Compound	Symmetry	System	Functional	Result	experimental value
W$_2$PbBaO$_6$	#225	-	PET-OMAD-S (machine-learned potential)	shear modulus (Hill average) 63.72 GPa; Young's modulus (Hill average) 172.9 GPa; highest zone-centre vibration of the computed cell 670.8 cm⁻¹; Poisson's ratio (Hill average) 0.357; longitudinal speed of sound in a polycrystal 5.241 km/s; transverse speed of sound in a polycrystal 2.474 km/s	-
Pb$_2$CdMgP$_4$	#82	-	PET-MAD-S 1.6 (machine-learned potential)	shear modulus (Hill average) 22.69 GPa; Young's modulus (Hill average) 59.98 GPa; elastic constant C11 73.72 GPa; elastic constant C12 47.38 GPa; elastic constant C13 46.87 GPa; elastic constant C33 74.63 GPa	-
WNbTiN$_3$	#174	-	MACE-MPA-0 (machine-learned potential)	shear modulus (Hill average) 146.9 GPa; Young's modulus (Hill average) 387.7 GPa; elastic constant C11 554.7 GPa; elastic constant C12 239.9 GPa; elastic constant C13 232.5 GPa; elastic constant C33 722.9 GPa	-
AlGa$_2$P$_2$As	#44	-	GFN1-xTB (tight binding)	shear modulus (Hill average) 35.37 GPa; Young's modulus (Hill average) 89.52 GPa; Poisson's ratio (Hill average) 0.265; Vickers hardness (empirical estimate) 5.342 GPa; longitudinal speed of sound in a polycrystal 5.428 km/s; transverse speed of sound in a polycrystal 3.068 km/s	-
Ag$_3$Ru$_3$Mo$_2$	#38	-	MACE-MPA-0 (machine-learned potential)	shear modulus (Hill average) 47.39 GPa; Young's modulus (Hill average) 128.9 GPa; Poisson's ratio (Hill average) 0.359; longitudinal speed of sound in a polycrystal 4.465 km/s; transverse speed of sound in a polycrystal 2.091 km/s; elastic Debye temperature 280.0 K	-
In$_3$Pd$_2$Ni	#164	-	SevenNet-0 (machine-learned potential)	shear modulus (Hill average) 9.26 GPa; Young's modulus (Hill average) 27.03 GPa; elastic constant C11 137.6 GPa; elastic constant C12 108.0 GPa; elastic constant C13 94.10 GPa; elastic constant C33 151.8 GPa	-
Ta$_2$ZrHfN$_2$	#74	-	PET-OMat-S (machine-learned potential)	shear modulus (Hill average) 101.6 GPa; Young's modulus (Hill average) 261.8 GPa; highest zone-centre vibration of the computed cell 559.5 cm⁻¹; energy of mixing from ZrTaN and HfTaN in the P4/nmm structure 1.170 meV/atom; Poisson's ratio (Hill average) 0.289; longitudinal speed of sound in a polycrystal 5.192 km/s	-
ZnSr$_2$O$_2$Cl$_2$	#139	-	SevenNet-l3i5 (machine-learned potential)	shear modulus (Hill average) 29.59 GPa; Young's modulus (Hill average) 75.17 GPa; elastic constant C11 113.5 GPa; elastic constant C12 72.57 GPa; elastic constant C13 28.02 GPa; elastic constant C33 58.25 GPa	-
ZrSiC$_2$	#156	-	PET-OMat-S+D3(BJ) (machine-learned potential)	shear modulus (Hill average) 29.17 GPa; Young's modulus (Hill average) 82.18 GPa; elastic constant C11 244.3 GPa; elastic constant C12 81.49 GPa; elastic constant C13 114.2 GPa; elastic constant C33 240.8 GPa	-
NaAlAsH	P63mc	-	GGA-PBEsol	shear modulus (Hill average) 25.13 GPa; Young's modulus (Hill average) 61.48 GPa; elastic constant C11 98.32 GPa; elastic constant C12 30.26 GPa; elastic constant C13 17.26 GPa	-
Mo$_3$Nb$_2$N$_5$	#187	-	PET-MAD-S 1.6 (machine-learned potential)	shear modulus (Hill average) 136.8 GPa; Young's modulus (Hill average) 348.1 GPa; elastic constant C11 438.5 GPa; elastic constant C12 160.6 GPa; elastic constant C13 137.7 GPa; elastic constant C33 552.8 GPa	-
Mg$_6$SeTe$_5$	#146	-	MACE-MPA-0+D3(BJ) (machine-learned potential)	shear modulus (Hill average) 12.50 GPa; Young's modulus (Hill average) 34.07 GPa; elastic constant C11 60.69 GPa; elastic constant C12 37.50 GPa; elastic constant C13 27.86 GPa; elastic constant C33 66.45 GPa	-
Cu$_3$SrS$_3$O	#6	-	MACE-MPA-0 (machine-learned potential)	shear modulus (Hill average) 14.55 GPa; Young's modulus (Hill average) 39.86 GPa; highest zone-centre vibration of the computed cell 367.8 cm⁻¹; Poisson's ratio (Hill average) 0.370; longitudinal speed of sound in a polycrystal 4.155 km/s; transverse speed of sound in a polycrystal 1.888 km/s	-
α-quartz SiO2	P3221	at 1.5 GPa	PET-OMAD-S (machine-learned potential)	shear modulus (Hill average) 36.40 GPa; Young's modulus (Hill average) 82.50 GPa; elastic constant C11 73.61 GPa; elastic constant C12 15.42 GPa; elastic constant C13 14.74 GPa; elastic constant C33 104.0 GPa	SiO2 (P3121) at ambient pressure: C12 7 GPa (experiment quoted from Kushibiki et al.); SiO2 (alpha quartz, P3121) at ambient pressure: C11 86.05 GPa (single crystal); SiO2 (quartz, P3121) at ambient pressure: shear modulus 45 GPa (isotropic polycrystalline average), Young's modulus 76 GPa (single crystal, whisker, along whisker axis), C13 11.91 GPa (single crystal, constant electric field); SiO2 (α-quartz, P3121) at ambient pressure: C33 107.1 GPa (single crystal, 298 K, constant electric field)
InCu$_4$La	#216	-	SevenNet-0 (machine-learned potential)	shear modulus (Hill average) 18.39 GPa; Young's modulus (Hill average) 51.90 GPa; elastic constant C11 118.4 GPa; elastic constant C12 87.14 GPa; elastic constant C44 20.50 GPa; Poisson's ratio (Hill average) 0.411	-
TiNb$_2$TaN$_4$	#156	-	PET-MAD-S 1.6 (machine-learned potential)	shear modulus (Hill average) 217.3 GPa; Young's modulus (Hill average) 508.3 GPa; elastic constant C11 527.9 GPa; elastic constant C12 114.3 GPa; elastic constant C13 85.37 GPa; elastic constant C33 690.8 GPa	-
Na$_2$KP	#59	-	PET-OMAD-S (machine-learned potential)	shear modulus (Hill average) 10.77 GPa; Young's modulus (Hill average) 26.90 GPa; Poisson's ratio (Hill average) 0.249; longitudinal speed of sound in a polycrystal 4.299 km/s; transverse speed of sound in a polycrystal 2.486 km/s; elastic Debye temperature 271.7 K	-
Cd$_3$ZnMg$_2$Se$_4$Te$_2$	#1	-	PET-OMAD-S (machine-learned potential)	shear modulus (Hill average) 14.41 GPa; Young's modulus (Hill average) 39.14 GPa; highest zone-centre vibration of the computed cell 279.9 cm⁻¹; energy of mixing from MgZn2Se2Te and MgCd2Se2Te in the Cm structure 0.966 meV/atom; Poisson's ratio (Hill average) 0.358; longitudinal speed of sound in a polycrystal 3.621 km/s	-
VLi$_3$S$_3$Se	#160	-	MACE-MPA-0 (machine-learned potential)	shear modulus (Hill average) 7.60 GPa; Young's modulus (Hill average) 18.94 GPa; elastic constant C11 23.37 GPa; elastic constant C12 6.92 GPa; elastic constant C13 8.56 GPa; elastic constant C33 17.77 GPa	-
InAlPBi	#17	-	GGA-PBEsol	shear modulus (Hill average) 24.28 GPa; Young's modulus (Hill average) 63.21 GPa; Poisson's ratio (Hill average) 0.301; longitudinal speed of sound in a polycrystal 3.897 km/s; transverse speed of sound in a polycrystal 2.078 km/s; elastic Debye temperature 227.1 K	-
NiRu$_2$	#189	-	MACE-MPA-0 (machine-learned potential)	shear modulus (Hill average) 128.7 GPa; Young's modulus (Hill average) 334.8 GPa; elastic constant C11 469.3 GPa; elastic constant C12 209.4 GPa; elastic constant C13 173.2 GPa; elastic constant C33 469.8 GPa	-
V$_2$TiZrN$_2$	#6	-	PET-OMat-S (machine-learned potential)	shear modulus (Hill average) 97.65 GPa; Young's modulus (Hill average) 250.9 GPa; Poisson's ratio (Hill average) 0.285; longitudinal speed of sound in a polycrystal 7.342 km/s; transverse speed of sound in a polycrystal 4.027 km/s; elastic Debye temperature 578.0 K	-
ordered Mg$_{0.25}$Zn$_{0.75}$Se	#6	-	PET-OMat-S (machine-learned potential)	shear modulus (Hill average) 23.08 GPa; Young's modulus (Hill average) 60.40 GPa; Poisson's ratio (Hill average) 0.309; longitudinal speed of sound in a polycrystal 4.280 km/s; transverse speed of sound in a polycrystal 2.252 km/s; elastic Debye temperature 258.3 K	-
Al$_2$RuZr	#216	-	PET-MAD-S 1.6 (machine-learned potential)	shear modulus (Hill average) 35.14 GPa; Young's modulus (Hill average) 97.83 GPa; elastic constant C11 165.5 GPa; elastic constant C12 143.8 GPa; elastic constant C44 73.00 GPa; Poisson's ratio (Hill average) 0.392	-
AgGePSe	#160	-	PET-OMat-S (machine-learned potential)	shear modulus (Hill average) 17.28 GPa; Young's modulus (Hill average) 46.89 GPa; elastic constant C11 65.68 GPa; elastic constant C12 37.62 GPa; elastic constant C13 47.67 GPa; elastic constant C33 119.8 GPa	-
HfSc$_2$P$_2$	#71	-	MACE-MPA-0 (machine-learned potential)	shear modulus (Hill average) 41.78 GPa; Young's modulus (Hill average) 106.7 GPa; Poisson's ratio (Hill average) 0.277; longitudinal speed of sound in a polycrystal 4.982 km/s; transverse speed of sound in a polycrystal 2.766 km/s; elastic Debye temperature 337.4 K	-
trigonal sodium indium ruthenium hydride NaInRuH6	P312	-	r²SCAN	shear modulus (Hill average) 19.40 GPa; Young's modulus (Hill average) 50.81 GPa; elastic constant C11 131.1 GPa; elastic constant C12 64.67 GPa; elastic constant C13 12.89 GPa	-
CsGeSbBr$_6$	#149	-	PET-OMAD-S (machine-learned potential)	shear modulus (Hill average) 4.38 GPa; Young's modulus (Hill average) 11.76 GPa; elastic constant C11 20.41 GPa; elastic constant C12 11.11 GPa; elastic constant C13 8.64 GPa; elastic constant C33 16.34 GPa	-
GaSrN	#129	-	MACE-MPA-0 (machine-learned potential)	shear modulus (Hill average) 23.72 GPa; Young's modulus (Hill average) 61.88 GPa; elastic constant C11 87.04 GPa; elastic constant C12 30.40 GPa; elastic constant C13 27.07 GPa; elastic constant C33 138.7 GPa	-
Zn$_3$Mg$_2$SeTe$_4$	#160	-	PET-OMAD-S+D3(BJ) (machine-learned potential)	shear modulus (Hill average) 15.75 GPa; Young's modulus (Hill average) 42.69 GPa; elastic constant C11 76.83 GPa; elastic constant C12 38.44 GPa; elastic constant C13 32.83 GPa; elastic constant C33 80.22 GPa	-
CsCa$_2$NaCl$_6$	#146	-	GGA-PBEsol	shear modulus (Hill average) 10.25 GPa; Young's modulus (Hill average) 27.01 GPa; elastic constant C11 37.79 GPa; elastic constant C12 17.51 GPa; elastic constant C13 19.11 GPa	-
TiZnAg$_2$Te$_4$	#82	-	SevenNet-l3i5 (machine-learned potential)	shear modulus (Hill average) 9.52 GPa; Young's modulus (Hill average) 26.42 GPa; elastic constant C11 47.03 GPa; elastic constant C12 34.84 GPa; elastic constant C13 35.69 GPa; elastic constant C33 47.01 GPa	-